Computed values

olivine-type Ca2SiS4 by an estimate of Ce³⁺'s light (PBEsol ΔSCF and a learned potential's force constants) → estimated Stokes shift of Ce³⁺ 0.37 eV, estimated width of each of Ce³⁺'s two emission bands at 300 K 239 meV